Calculations on t-hafnium(IV) oxide ((100) plane strained biaxially by -1.2%) with r2SCAN yield an energy relative to the unstrained cell of 3.129 meV/atom and a mean in-plane stress, positive in tension of -3.869 GPa.

With N12, we obtain for Al$_2$B$_4$N$_5$P (space group #146) a calculated band gap of 3.59 eV.

With HSE06, we obtain for LaPdSb (space group #216) (remark: without LO-TO splitting) a top optical phonon of 146 cm⁻¹.

With r2SCAN+D3(BJ), we obtain for Mg$_2$YSbO$_6$ (space group #148) a lowest optical phonon at the zone centre (negative if imaginary) of 168.6 cm⁻¹, a mean electronic relative permittivity of 3.330, a long-wavelength refractive index (mean over directions) of 1.825 and a birefringence (extraordinary less ordinary index) of 0.007.

Calculations on SrCaRh4Sn4 (space group Cmmm) with HSE06 yield a volume of 22.0 Å³ per atom.

With PBEsol, we obtain for Ag$_5$In (space group #189) (remark: without LO-TO splitting) a top optical phonon of 170 cm⁻¹.

Calculations on ordered Sc$_{0.5}$Al$_{0.5}$N (space group #166) (-2.4% strain along the [11-20] axis, no transverse cell relaxation) with WC yield an energy relative to the unstrained cell of 8.811 meV/atom and a uniaxial stress, positive in tension of -12.35 GPa.

Calculations on Ca2AgIn (space group Fm-3m) with HSE12s yield a lowest optical phonon at the zone centre (negative if imaginary) of 50.90 cm⁻¹.

With SG4, we obtain for scheelite scandium orthovanadate a volume of 10.3 Å³ per atom. In experiments on ScVO4 (I41/amd), the volume is 11.72 Å³/atom (diffraction).

With LDA, we obtain for TaPt (space group P4/mmm) (remark: without LO-TO splitting) a top optical phonon of 167 cm⁻¹.

With PBEsol, we obtain for Lu$_2$IrNi$_3$ (space group #166) a density of states within about 0.2 eV of the Fermi level of 0.918 states/eV per atom.

Calculations on beryllium selenide (space group #136) (ε_[001] = +2%, uniaxial) with PET-MAD-S 1.6 (machine-learned potential) yield a volume of 18.2 Å³ per atom.

With r2SCAN, we obtain for strontium metatantalate (space group #12) (under +3.6% shear between [100] and [010]) an energy relative to the unstrained cell of 2.893 meV/atom and a shear stress of 1.753 GPa.

Calculations on rocksalt burnt lime (space group #225) ((110) plane strained biaxially by +2%) with r2SCAN (remark: without LO-TO splitting) yield a top optical phonon of 284 cm⁻¹. Experimentally, unstrained CaO (Fm-3m) has a highest zone-centre phonon of 311 cm⁻¹.

With r2SCAN, we obtain for AgPt (space group P4/nmm) a volume of 16.2 Å³ per atom.

Calculations on ordered BeS$_{0.5}$Se$_{0.5}$ (space group #115) with HSE06+BSE yield a refractive index at 589 nm with excitons of 2.556.

With HSE06, we obtain for Cd2SiS4 (space group I-42m) (+1% uniaxial strain along [100]) a calculated smallest direct gap of 3.616 eV.

With PBEsol, we obtain for In$_2$Al$_2$N$_3$As (space group #35) a calculated band gap of 0.00 eV.

With MACE-MPA-0 (machine-learned potential), we obtain for ScZrIr2 (space group P4/mmm) (remark: doubtful: it relaxed to a cell whose proportions differ from the given one's by over 8%) a lowest optical phonon at the zone centre (negative if imaginary) of 74.92 cm⁻¹.

Calculations on VMo (space group #129) (superlattice, 4/4 stacking) with HSE06 yield a calculated band gap of 0.00 eV.

With r2SCAN, we obtain for scandium monotelluride (space group #194) (at a pressure of 4.5 GPa) a lattice constant a of 4.042 Å, a lattice constant c of 13.54 Å, a density of 5.979 g/cm³, a mean distance to the nearest neighbour of 2.862 Å, a shortest distance from Sc to its first shell of neighbours of 2.840 Å and a longest distance from Sc to its first shell of neighbours of 2.928 Å. In the lab, ScTe (P63/mmc) at ambient pressure shows a = 4.097, c = 13.602 Å (293 K, diffraction). In the lab, ScTe (hexagonal, P63/mmc) at ambient pressure shows a density of 5.65 g/cm³ (298 K).

With BLYP, we obtain for TiNbMoAl (space group #99) a density of states within about 0.4 eV of the Fermi level of 0.629 states/eV per atom.

Calculations on PdPtAgGa (space group #139) (+2% biaxial strain parallel to (001), zero out-of-plane strain) with vdW-DF-cx yield a density of states within about 0.2 eV of the Fermi level of 0.300 states/eV per atom.

With PET-OMat-S (machine-learned potential), we obtain for V$_4$Ni (space group #12) ((001) plane strained biaxially by +3%) a lowest optical phonon at the zone centre (negative if imaginary) of 122.9 cm⁻¹.